Calculated properties

We ran r2SCAN on a neutral vacant O site (Va_O) in orthorhombic LaGaO3 (Pnma) and found that its total magnetic moment difference (cell with one vacancy minus perfect cell) is 0.00 Bohr magnetons. When the Bi2PtO4 (101) surface (P4/ncc) is calculated with r2SCAN, the VBM depth below vacuum is 4.27 eV. When the Nb2S (10-12) surface (P63/mmc) is calculated with r2SCAN+D4 (remark: perhaps lowered by a distortion), the surface energy per unit area is 1.63 J m⁻². We ran r2SCAN on NiAg4O (R3m) and found that its largest local moment is 1.22 Bohr magnetons, its saturation magnetisation μ_0M_s is 0.00 T, its unsigned degree of spin polarisation at EF is 0.00 % and its energy of the lowest non-ferromagnetic order relative to the ferromagnetic state is -12 meV per magnetic atom. We ran r2SCAN+rVV10 on KRhSb (P4/nmm) and found that its crystallographic density Dx is 5.51 g/cm3, its decomposition energy (negative if stable) is 40 meV per atom, its E_coh per atom is 3.64 eV/atom and its density of states at the Fermi level is 0.77 per eV per atom. We ran r2SCAN+U, quasi-harmonic to first order on Ruddlesden-Popper Sr3Fe2O6 (I4/mmm) and found that its average linear thermal expansion coefficient at room temperature (r2SCAN+U) is 11.8 10⁻⁶/K, its mean linear thermal expansion coefficient from 300 to 1000 K calculated with r2SCAN+U is 13.1 10⁻⁶/K, its thermodynamic Grüneisen parameter at room temperature from r2SCAN with a Hubbard U correction is 1.68 and its thermal pressure coefficient (∂P/∂T)_V at room temperature (r2SCAN+U) is 4.17 MPa/K. In experiments on it, the linear thermal expansion coefficient is 20 10⁻⁶/K (Ruddlesden-Popper, 298 to 1173 K, oxygen-excess). We ran r2SCAN on the Mn5Ga2Si (112) surface (I4/mmm) and found that its workfunction is 4.23 eV. We ran r2SCAN+rVV10 on the ZnSnP2 (0001) surface (R-3m) and found that its surface energy per unit area is 0.19 J m⁻². When ordered In0.5Al0.5F3 (R-3) is calculated with DD-RSH-CAM with spin-orbit coupling, the calculated minimum direct energy gap less the fundamental gap with the dielectric-dependent range-separated hybrid DD-RSH-CAM is 0.13 eV. We ran r2SCAN on In4B9N13 (P-6m2) and found that its minimum swap energy ΔE_swap over pairs of unlike atoms is 4.63 eV. When the Rb11Hg(COS)(OCN)11 (30-1) surface (P1) is calculated with r2SCAN (remark: perhaps lowered by a distortion), the surface energy per unit area is 0.17 J m⁻². We ran HSE06 on GeSe (Ama2) and found that its calculated minimum direct band gap is 1.57 eV. Measurements on GeSe (orthorhombic layered, Pnma) find a smallest direct gap of 1.21 eV (300 K, photoreflectance). When V (Im-3m) is calculated with r2SCAN, the incompressibility is 194 GPa. Measurements on it find a bulk modulus of 161.9 GPa (298 K). When Zr2Zn3 (I4/mmm) is calculated with r2SCAN, the E_form is -0.26 eV/atom. When the VCrB8 (201) surface (Pmmm) (without spin polarization) is calculated with r2SCAN, the surface energy per unit area is 3.03 J m⁻². When V14N15 (P-6m2) is calculated with r2SCAN, the shear modulus of elasticity is 264 GPa and the modulus of elasticity in tension is 633 GPa.